DFT results

According to optB86b-vdW, a sheet of Nb2STe3 (remark: doubtful) has a workfunction of 5.12 eV. At the GGA-PBEsol level, monoclinic Al₁₀As₂Sb₅P₃ (Pm) shows an average distance d_avg from Sb to the 4 nearest atoms of 2.626 angstrom and an average distance d_avg from P to the 4 nearest atoms of 2.415 angstrom. According to GFN1-xTB (tight binding), Janus PtSSe has a DOS within ~0.4 eV of EF of 0.267 states/eV per atom. At the PBE+D3(BJ) level, the (010) surface of Ba2Sn (Pnma) (5.5 Å film) (remark: doubtful: it includes the strain energy of another functional's geometry) shows a surface formation energy of 0.51 J/m2. According to DFT-LDA, cubic Ag₃SbO₄ (P4̄3n) has a heat of formation of -0.55 eV/atom. At the GGA-PBE level, a (001)-oriented monoclinic CoPdGeSi surface (P2₁) (9.4 Å thick) shows a DOS within ~0.2 eV of EF of 0.606 states/eV per atom. According to PBE+D3(BJ), a two-dimensional crystal of monoclinic Ga₂TeSe (Cm) (1 monolayer) has a cleaving energy of 0.31 J/m2. According to GGA-PBEsol, NaLaHfZrO6 (Cm) has a heat of formation of -3.26 eV/atom. According to vdW-DF, a two-dimensional crystal of rhombohedral NbSSe (R3m) (thickness of 3 layers) has a DOS within ~0.2 eV of EF of 0.911 states/eV per atom. At the r2SCAN meta-GGA level, trigonal Pb₃C₂Ge (P3m1) shows a DOS within ~0.4 eV of EF of 0.219 states/eV per atom. At the GGA-PBEsol level, face-centered cubic Au shows an atomic volume of 17.0 Å3/atom. In the lab, Au (Fm-3m) shows a volume of 16.88 Å³/atom (293 K, diffraction). At the PBE+D3(BJ) level, a (112̄0)-oriented rhombohedral RbO₃Cl surface (R3m) (12.1 Å thick) (remark: doubtful: it includes the strain energy of another functional's geometry) shows a surface formation energy of 0.21 J/m2. At the GGA-PBEsol level, Ge(P) (next to 1 Al and 3 Ga) in rhombohedral GaAlP₂ (R3m) (in-plane biaxial strain of +4.5%, (0001) orientation (pseudocubic {111}), 1-in-14 substitution) (remark: doubtful: the moment doesn't fit the electron count, so bands are partly filled on this k-mesh) shows a total spin magnetic moment of the cell of 0.764 μ_B and a maximum site-projected spin moment of 0.124 μ_B. According to r2SCAN meta-GGA, a two-dimensional crystal of rhombohedral C (R3̄m) (thickness of 3 layers) (remark: doubtful) has a workfunction of 4.31 eV. In the lab, C (graphene, P63/mmc) shows a work function of 4.34 eV (monolayer, film). According to PET-OMAD-S+D3(BJ) (machine-learned potential), a two-dimensional crystal of P-AuBr (thickness of 3 layers) has a cleaving energy of 0.50 J/m2. At the B3LYP level, tetragonal Ba₂SrCaTi₄O₁₂ (I4/mmm) (remark: doubtful: it includes the strain energy of another functional's geometry) shows a BaSrTi₂O₆–BaCaTi₂O₆ mixing energy (P4/mmm endmembers as reference) of 0.258 meV/atom. At the DFT-LDA level, a sheet of BiSbS3 (Cm) (1 layer) shows a CBM depth below vacuum of 5.32 eV. At the GGA-PBEsol level, orthorhombic CuSeO₄ (Cmcm) shows an a of 5.495 angstrom, a b-axis lattice constant of 8.039 angstrom, a cell length c of 6.482 angstrom, a D_calc of 4.790 g/cc, a mean NN distance of 1.721 angstrom and an average distance d_avg from Se to the 4 nearest atoms of 1.682 angstrom. According to r2SCAN meta-GGA, rhombohedral Al₂PAs (R3m) has a computed widest band gap in the vicinity of the Fermi level of 1.689 eV and a computed energy gap between occupied and unoccupied states of 1.689 eV. At the GGA-PBE level, CuAl2-type Zr₂Ni shows a DOS within ~0.2 eV of EF of 1.088 states/eV per atom. According to GGA-PBE, a (112̄0)-oriented rhombohedral GdInN₂ surface (R3̄m) (5.2 Å thick) has a workfunction of 3.50 eV. At the HSE06 hybrid DFT level, a (010)-oriented monoclinic ScAl₅N₆ surface (C2/m) (8.8 Å thick) shows a computed Eg of 1.89 eV. According to DFT-LDA, a two-dimensional crystal of PbO-type FeTe (1 monolayer) has a total magnetic moment per atom of 0.95 μ_B/atom. At the GGA-PBE level, Zn(Ga) in luzonite-type Ga₃InP₄ (P4̄3m) (site fraction 1/12) (remark: doubtful: it includes the strain energy of another functional's geometry) shows a ΔE_sub of 0.74 eV. At the SevenNet-l3i5 (machine-learned potential) level, V substituting for W in TaWSe2Te2 (P-6m2) (1 in 4) (remark: doubtful: it includes the strain energy of another functional's geometry) shows a ΔE_sub of -0.72 eV. At the GGA-PBE level, a neutral Al-on-Ga antisite in InGaAl2N4 (Pm) (32-atom cell) shows an average nearest-neighbor outward relaxation at the defect site of -0.055 angstrom and a largest atomic shift in the host crystal of 0.061 angstrom. At the GGA-PBEsol level, trigonal TaCrAlC (P3̄m1) shows a heat of formation of -0.35 eV/atom. At the r2SCAN meta-GGA level, a two-dimensional crystal of monoclinic Hf₂ZrS₄Se₂ (C2/m) (thickness of 2 layers) shows a CBM depth below vacuum of 5.12 eV. According to r2SCAN meta-GGA, a (0001)-oriented 4H hexagonal Ag surface (4.7 Å thick) has a DOS within ~0.2 eV of EF of 0.282 states/eV per atom. According to rev-vdW-DF2, the (001) surface of Hf2TiN3 (Immm) (4.7 Å film) (remark: doubtful: it includes the strain energy of another functional's geometry) has a surface formation energy of 3.31 J/m2. According to DFT-LDA, neutral V(Sb) (site 5 of 5) in monoclinic Ga₄AlSb₅ (Cm) (30 atoms/cell) (remark: doubtful) has a total spin magnetic moment of the cell of 0.001 μ_B and a maximum site-projected spin moment of 0.000 μ_B. According to PBE+D3(BJ), neutral V(Se) (site 3 of 3) in trigonal HfSnSSe₃ (P3m1) (24 atoms/cell) (remark: doubtful: the moment doesn't fit the electron count, so bands are partly filled on this k-mesh) has a computed widest band gap in the vicinity of the Fermi level of 0.392 eV and a computed energy gap between occupied and unoccupied states of 0.000 eV.